Calculated properties

Sc₂RuIn (P4/mmm)
functional: r2SCAN
lattice constant a: 3.296 Å
lattice constant c: 7.117 Å
lab value: a = 3.303, c = 7.052 Å (293 K, diffraction)

zb-Al₀.₇₅Sc₀.₂₅N:Y with Y on 2.08% of cation sites, zero stress, one Al₃₅Sc₁₂YN₄₈ special quasirandom structure (SQS)
functional: r2SCAN
remark: not checked against measurements
lattice constant a: 4.515 Å

Hf₀.₅Zr₀.₅O₂:Ge (Pca2₁, Ge on 6.25% of cation sites), zero stress, one Hf₁₅Zr₁₅Ge₂O₆₄ special quasirandom structure (SQS)
functional: LDA
remark: not checked against measurements
lattice constant a: 5.214 Å
lattice constant b: 4.977 Å
lattice constant c: 5.004 Å

calcium and hafnium co-doped GaN, hexagonal BN-like polymorph with planarity enforced, 4.17% and 4.17% of cation sites respectively, zero stress, one Ga₄₄Ca₂Hf₂N₄₈ special quasirandom structure (SQS)
functional: LDA
remark: not checked against measurements
lattice constant a: 3.327 Å
lattice constant c: 4.643 Å

ZrO₂:Ce (Pca2₁, Ce on 6.25% of cation sites), zero stress, one Zr₃₀Ce₂O₆₄ special quasirandom structure (SQS)
functional: r2SCAN
lattice constant a: 5.305 Å
lattice constant b: 5.098 Å
lattice constant c: 5.125 Å

wz-AlN:Sr,Zr with 8.33% Sr and 8.33% Zr as percentages of all cation sites, zero stress, one Al₄₀Sr₄Zr₄N₄₈ special quasirandom structure (SQS)
functional: PBEsol
remark: not checked against measurements
lattice constant a: 3.225 Å
lattice constant c: 5.092 Å

w-ZnO with 4.17% Sc and 2.08% compensating vacancies on the cation sublattice, zero stress, one Zn₄₅Sc₂O₄₈ special quasirandom structure (SQS)
functional: LDA
lattice constant a: 3.205 Å
lattice constant c: 5.115 Å

cubic zinc-blende AlN with 8.33% of the cations substituted by Zn and 8.33% by Ti, zero stress, one Al₄₀Zn₄Ti₄N₄₈ special quasirandom structure (SQS)
functional: PBEsol
remark: not checked against measurements
lattice constant a: 4.408 Å

β-tungsten monoboride, with b the longest axis and c the shortest
functional: r2SCAN
lattice constant a: 3.161 Å
lattice constant b: 8.458 Å
lattice constant c: 3.095 Å
lab value: a = 3.135, b = 8.454, c = 3.066 Å (on the paper's own axes)

layered hexagonal (held flat) Al0.67Sc0.33N with Be on 4.17% of the cation sites and O on 4.17% of the anion sites, stress-free, one quasi-random Al30Sc16Be2N46O2 cell
functional: LDA
remark: not checked against measurements
lattice constant a: 3.396 Å
lattice constant c: 4.232 Å

CaTiO₃ perovskite with 2 Ta on Ti sites and 1 calcium vacancy per 8 f.u., most stable configuration found, fully relaxed, P1 symmetry, pseudocubic a ≤ b ≤ c
functional: LDA
remark: not checked against measurements
lattice constant a: 3.778 Å
lattice constant b: 3.783 Å
lattice constant c: 3.804 Å
volume per formula unit: 54.36 Å³
mean bond angle at the anions that join octahedra: 153.0 degrees
largest deviation of a cell angle from 90°: 1.3 degrees

wurtzite-structure AlN with an overall cation-site Sc fraction of 33.3% and the dopants filling adjacent cation layers along c in turn, Al₃₂Sc₁₆N₄₈ supercell, zero stress
functional: PBEsol
lattice constant a: 3.236 Å
lattice constant c: 5.127 Å

wurtzite Al0.75Sc0.25N with Mg on 6.25% of the cation sites and compensating vacancies on 2.08% of the N sites, stress-free, one quasi-random Al33Sc12Mg3N47 cell
functional: HSE06
remark: not checked against measurements
lattice constant a: 3.249 Å
lattice constant c: 4.991 Å

Ruddlesden-Popper Sr₃Ti₂O₇ supercell (2 f.u.) containing 1 La on the Sr sublattice and 1 Sc on the Ti sublattice, lowest arrangement found, stress-free, space group P1, the ideal Ruddlesden-Popper cell's axes a ≤ b
functional: LDA
remark: not checked against measurements
lattice constant a: 3.890 Å
lattice constant b: 3.901 Å
lattice constant c: 20.093 Å
volume per formula unit: 152.43 Å³
mean bond angle at the anions that join octahedra: 171.2 degrees
largest deviation of a cell angle from 90°: 0.3 degrees

layered hexagonal (held flat) GaN with Sc on 16.7% of the cation sites, clamped to the wurtzite phase's (0001) plane at +1% biaxial strain, one quasi-random Ga40Sc8N48 cell
functional: r2SCAN
remark: not checked against measurements
lattice constant a: 3.274 Å
lattice constant c: 4.900 Å

Ca/V co-doped rocksalt AlN with 16.7% Ca and 8.33% V on the cation sites, zero stress, one Al₃₆Ca₈V₄N₄₈ special quasirandom structure (SQS)
functional: r2SCAN
remark: not checked against measurements
lattice constant a: 4.233 Å